Computed values

Compound & Space group & Case & Method & Remark & Mean atomic volume [Å³/atom] & experiment \\
\hline
CoCuSi2 & Pmn21 & - & PET-OMat-S (machine-learned potential) & doubtful: it relaxed to a cell whose proportions differ from the given one's by over 8% & 12.5 & - \\
InB5As6 & Amm2 & - & GFN1-xTB (tight binding) & doubtful: it relaxed to a cell whose proportions differ from the given one's by over 8% & 17.5 & - \\
InGa5SbAs5 & P3m1 & (0001) in-plane biaxial strain of -1% & PET-MAD-S 1.6+D3(BJ) (machine-learned potential) & - & 24.0 & - \\
GeSi2N4 & P21/m & (001) in-plane biaxial strain of +2% & SevenNet-0 (machine-learned potential) & - & 11.5 & - \\
Pb2TiZrO6 & P4/mmm & - & WC & - & 13.3 & - \\
InS & P63/mmc & P63/mmc symmetry prior to optimization & r²SCAN+rVV10 & - & 26.4 & InS (Pnnm): volume = 23.29 Å³/atom (diffraction) \\
ScGa3C3 & P-6m2 & - & PBEsol & - & 13.7 & - \\
Ca2Mn2N & P4/mmm & (001) in-plane biaxial strain of -1% & CHGNet 0.3.0 (machine-learned potential) & - & 19.1 & - \\
ZrTi3N4 & Cmmm & - & PBE & - & 10.3 & - \\
α-cristobalite-like CO2 & P41212 & - & PET-OMat-S (machine-learned potential) & - & 7.8 & CO2 (Pa-3): volume = 14.82 Å³/atom (150 K, diffraction) \\
TmLaMn2Ag4 & Cmcm & - & PBE & - & 22.0 & - \\
GeSi3C4 & Cm & (001) in-plane biaxial strain of -2% & GFN1-xTB (tight binding) & - & 11.5 & - \\
Cu6GaBi & P-6m2 & +0.5% biaxial strain in the (0001) plane & PBE & - & 14.7 & - \\
PdAuAl4 & R-3m & at a pressure of 7.5 GPa & PBEsol & - & 16.6 & - \\
WMoRhCo & Pmmm & at a pressure of 7.5 GPa & PBE & - & 13.6 & - \\
AgBiV4O12 & P-1 & - & PBE & - & 15.7 & - \\
CuIn & Pm-3m & - & PET-MAD-S 1.6 (machine-learned potential) & - & 16.9 & - \\
TiAl2NbCo8 & R3m & - & PBEsol & - & 11.8 & - \\
BaAl2 & Fd-3m & - & r2SCAN & - & 25.7 & - \\
In2Cu & I4/mcm & at a pressure of 20 GPa & MACE-MPA-0 (machine-learned potential) & - & 16.9 & - \\
LiAl & P4/mmm & - & PBEsol & - & 15.2 & - \\
In3GaP4 & P-43m & - & LDA & - & 23.3 & - \\
Li2Sr6SbAsO12 & R-3 & (11-20) in-plane biaxial strain of -0.8% & r2SCAN & - & 13.4 & - \\
Ba2HfTiO6 & Fm-3m & - & PBEsol & doubtful: the cells may differ in a second way, such as a distortion that only some of them made, so their differences needn't come from the stated change & 13.5 & - \\
B2NP & Pmm2 & at a pressure of 1 GPa & SevenNet-0+D3(BJ) (machine-learned potential) & doubtful: it relaxed to a cell whose proportions differ from the given one's by over 8% & 12.1 & - \\
SiSn & R-3m & - & SevenNet-0 (machine-learned potential) & - & 27.6 & - \\
Ba2Ag2PBi & P-6m2 & (11-20) in-plane biaxial strain of +1.5% & PET-MAD-S 1.6 (machine-learned potential) & - & 30.3 & - \\
beta-AgI & P63mc & - & PBE & - & 36.1 & volume = 34.03 Å³/atom (diffraction) \\
L12 Pd3Pt & - & - & rev-vdW-DF2 & - & 15.0 & - \\
InGa3Al2Sb6 & P3m1 & - & PBEsol & - & 29.8 & - \\
CuBiSeCl2 & Cmcm & - & optB88-vdW & - & 23.9 & - \\
CuGaW2O8 & C2/c & (100) in-plane biaxial strain of +1% & r2SCAN & - & 10.9 & - \\